Calculated properties

- BaSrCa2Zn (space group P4/mmm): PBEsol resistivity times mean free path, ρλ (in the basal plane) 21.18 10⁻¹⁶ Ω m², resistivity times mean free path, ρλ (along c) 21.16 10⁻¹⁶ Ω m², Poisson's ratio (Hill average) 0.283, longitudinal speed of sound in a polycrystal 3.227 km/s, transverse speed of sound in a polycrystal 1.774 km/s, elastic Debye temperature 168.6 K
- Mo2WN6 (space group C222, no. 21): r2SCAN (remark: doubtful) static dielectric constant 38.9
- MgTaCu2 (space group Pmmm, no. 47): vdW-DF-C09 density of states within about 0.2 eV of the Fermi level 0.594 states/eV per atom, mean Fermi velocity 5.665 10⁵ m/s
- Na2CdSTe (space group P3m1, no. 156): MACE-MPA-0 (machine-learned potential) volume 27.6 Å³ per atom
- YCuSeTe (space group R-3m): GAM computed smallest direct gap 1.593 eV
- ScPd2Al3 (space group P6/mmm): PBEsol lowest optical phonon at the zone centre (negative if imaginary) -42.05 cm⁻¹
- orthorhombic ZnSiN2 (space group Pna2_1, no. 33), -0.5% biaxial strain in the (001) plane: PBEsol volume 10.2 Å³ per atom
- Ba2TlO3Br (space group P4/nmm, no. 129): PBEsol formation energy -1.99 eV per atom
- 8H-SiC (space group P6_3mc, no. 186), -0.5% biaxial strain in the (0001) plane: HSE06+BSE refractive index at 589 nm with excitons 2.719 [experiment: unstrained SiC (α, wurtzite, P63mc): refractive index 2.65 (300 K)]
- LiAlTe2 (space group P-3m1, no. 164): PBEsol elastic Debye temperature 247.1 K
- Cu2ZnSnS4 (space group I-42m): r2SCAN formation energy -0.59 eV per atom [experiment: Cu2ZnSnS4 (I-4): formation enthalpy -468 kJ/mol (at 298 K, by reaction calorimetry from simple sulphides)]
- Li2CdSnSe2Te2 (space group C2, no. 5), on the lattice of Li2CdGeSe2Te2: PBEsol lowest optical phonon at the zone centre (negative if imaginary) 36.39 cm⁻¹
- FeSi2 (space group P4/mmm), -2.4% biaxial strain in the (001) plane: PET-OMat-S (machine-learned potential) (remark: without LO-TO splitting) highest zone-center phonon frequency 545 cm⁻¹
- ordered Cd0.25Hg0.75O (space group Pm, no. 6), +1% biaxial strain in the (010) plane: BEEF-vdW computed smallest direct gap 0.973 eV
- BaAu2Al3 (space group P6/mmm, no. 191): rMGGAC density of states within about 0.2 eV of the Fermi level 0.344 states/eV per atom
- Sc3C2 (space group P-3m1, no. 164): PET-OMat-S (machine-learned potential) volume 16.3 Å³ per atom
- AgCuHgSiTe4 (space group I-4, no. 82): PBEsol formation energy -0.07 eV per atom
- BeZnSi2As4 (space group I-4, no. 82): r2SCAN+SOC (remark: doubtful) mean electron effective mass 0.31 electron masses
- Tl3TeBr (space group C2/m, no. 12), on the lattice of Tl3TeCl: PBEsol0 computed band gap 1.28 eV
- LiYPdGe (space group F-43m): SCAN computed band gap 0.58 eV
- SmBi2O4Br (space group P4/mmm, no. 123): HISS computed band gap 0.00 eV
- NiTiAl2 (space group P3m1, no. 156): HSE12+SOC density of states within about 0.2 eV of the Fermi level 0.373 states/eV per atom, mean Fermi velocity 2.664 10⁵ m/s
- PtAl5 (space group I4/mcm, no. 140): PET-MAD-S 1.6 (machine-learned potential) lowest optical phonon at the zone centre (negative if imaginary) 117.4 cm⁻¹
- Mo2Ge (space group P4/nmm, no. 129): LDA computed band gap 0.00 eV
- ScTaO4 (space group C2/c, no. 15): DD-RSH-CAM computed band gap 6.56 eV
- LaAgMo2O8 (space group I-4, no. 82), at 20 GPa: r2SCAN computed band gap 2.16 eV
- PdP2 (space group C2/c), -1.6% uniaxial strain along [001]: MACE-MPA-0 (machine-learned potential) energy relative to the unstrained cell 3.848 meV/atom, uniaxial stress, positive in tension -4.538 GPa
- AuInTe2 (space group P1, no. 1): HSE06+D3(BJ) volume 28.3 Å³ per atom
- Tl2PdHgBr6 (space group C2/m): r2SCAN+SOC formation energy -0.77 eV per atom
- Ba2ZnAl7 (space group P-4m2, no. 115): OFR2 volume 22.8 Å³ per atom
- TaNiGa (space group F-43m, no. 216), +1% biaxial strain in the (001) plane: PBEsol (remark: without LO-TO splitting) highest zone-center phonon frequency 270 cm⁻¹
- VRuCuZn (space group F-43m): PBEsol volume 12.8 Å³ per atom